DFT results

Within r2SCAN, the (110) indium(III) antimonide-I surface (9.4 Å thick layer) is found to have an E$_{vac}$ − E$_{VBM}$ of 4.79 eV. As measured, it has an ionisation energy of 4.84 eV (single crystal, (110) face, 1x1 surface).

Within PBEsol, the (110) tetragonal NiW surface [P4/mmm] (7.5 Å thick layer) is found to have a DOS near E$_{F}$ (about ±0.2 eV) of 0.922 states/eV per atom.

ZrSn2GeSi2N8 [Pm] was studied in MACE-MPA-0+D3(BJ) (machine-learned potential), where its mean atomic volume equals 13.6 Å³/atom.

the (110) tetragonal ZrCrRu$_{2}$ surface [P4/mmm] (4.5 Å thick layer) was studied in RPBE, where its net spin moment equals 0.51 μB/atom.

Ni3Fe [P4/mmm] (under +2.4% of biaxial strain in the (001) plane) was studied in PBEsol, where its DOS near E$_{F}$ (about ±0.4 eV) equals 0.887 states/eV per atom, its electron spin polarization in an energy window around E$_{F}$ equals -58.75 % and its maximum local spin moment equals 2.861 μ_B. Experimentally, unstrained Ni3Fe (phase not stated) has an ordered moment of 2.97 μB (for Fe, ordered alloy, order about 0.9 assumed, neutron diffraction).

cubic ZnGeFe$_{4}$O$_{8}$ [F$\bar{4}$3m] was studied in rSCAN, where its calculated band gap E$_{g}$ equals 0.00 eV.

the (110) orthorhombic Al$_{2}$Cu surface [Pmmm] (8.7 Å thick layer) was studied in MS2 (remark: doubtful: it includes the strain energy of another functional's geometry), where its surface energy γ equals 1.05 J m-2.

The (010) surface of C54 TiSi2 [Fddd] (10.3 Å film) was studied in PBE, where its average nearest-neighbor distance ⟨d$_{NN}$⟩ equals 2.523 Å, its height difference between the highest and lowest nuclei in the film equals 9.354 Å and its min. internuclear distance equals 2.497 Å.

Within r2SCAN, hexagonal Pd$_{6}$AlBBi [P$\bar{6}$] is found to have a DOS near E$_{F}$ (about ±0.4 eV) of 0.333 states/eV per atom.

Within PBE, a sheet of HfSeTe (remark: doubtful) is found to have a work function Φ of 4.71 eV.

Within PBEsol, the (10$\bar{1}$0) trigonal IrCo$_{3}$Ru$_{2}$ surface [P$\bar{3}$m1] (6.8 Å thick layer) is found to have a work function Φ of 4.78 eV.

monoclinic Sb$_{2}$Se$_{2}$Te [Cm] was studied in LDA, where its mean atomic volume equals 28.0 Å³/atom. In the lab, Sb2Se2Te (R3m) shows a volume of 28.79 Å³/atom (diffraction).

Within LDA, a sheet of ZrTiTe2Se2 is found to have a DOS near E$_{F}$ (about ±0.4 eV) of 0.356 states/eV per atom.

Within HSE06@PBE, the (110) surface of C [Fd-3m] (5.0 Å film, hydrogen-capped) is found to have a calculated band gap E$_{g}$ of 3.18 eV. Experiment gives bulk C (diamond, Fd-3m) a band gap of 5.4 eV (300 K).

Within PBEsol+D3(BJ), the (11-20) surface of Al2NP [R3m] (5.2 Å film) is found to have an E$_{vac}$ − E$_{VBM}$ of 5.23 eV.

the (100) monoclinic GaAl$_{5}$ surface [C2/m] (6.0 Å thick layer) was studied in PBEsol, where its work function Φ equals 4.46 eV.

Within LDA (VWN), the (010) surface of IrPtSi2 [P21/m] (7.2 Å film) (remark: doubtful: it includes the strain energy of another functional's geometry) is found to have a surface energy γ of 2.17 J m-2.

hexagonal Fe$_{6}$Sn$_{3}$Si$_{2}$Ge [P$\bar{6}$m2] was studied in PBE (remark: doubtful: it includes the strain energy of another functional's geometry), where its mixing energy relative to Fe$_{2}$SnGe and Fe$_{2}$SnSi in the P$\bar{6}$m2 structure equals -14.22 meV per atom.

the (110) tetragonal moly disilicide surface (11.3 Å thick layer) was studied in LDA, where its work function Φ equals 4.44 eV. Experiment gives MoSi2 (I4/mmm) a work function of 4.5 eV.

Within LDA, the (111) bcc indium metal surface (6.6 Å thick layer) (remark: doubtful) is found to have a total DOS at the Fermi energy of 0.539 states/eV per atom.

PdNiSi2 [P21] was studied in PBEsol, where its DOS near E$_{F}$ (about ±0.2 eV) equals 0.320 states/eV per atom.

CdI2-type nickel(IV) oxide was studied in rev-vdW-DF2, where its mean atomic volume equals 9.8 Å³/atom.

Within r2SCAN, a phosphorus-for-silicon substitution (site 4 of 13) in triclinic ordered Ge$_{0.1875}$Si$_{0.8125}$ [P1] (1 out of 26) is found to have a lattice constant a of 3.874 Å, a b of 6.706 Å, a lattice parameter c of 12.79 Å, an average distance from the dopant site to its 4 nearest neighbors of 2.375 Å and a change in average atomic volume of -0.557 %.

Within PBEsol, a germanium-for-aluminum substitution in cubic AlN (aluminium nitride) [F$\bar{4}$3m] (12.5% Ge substitution) is found to have a lattice constant a of 4.395 Å, an average distance from the dopant site to its 4 nearest neighbors of 1.913 Å and a change in average atomic volume of 1.220 %.